Calculations on RbSb (P212121) with MS2 yield a volume of 43.0 Å³/atom. In experiments on it, the volume is 42.17 Å³/atom (diffraction).

Calculations on orthorhombic PbCl2 with MACE-MPA-0 (a learned potential that was trained on PBE), at its own relaxed structure and not DFT's yield a volume of 27.9 Å³/atom. In experiments on PbCl2 (Pnma), the volume is 25.91 Å³/atom (diffraction).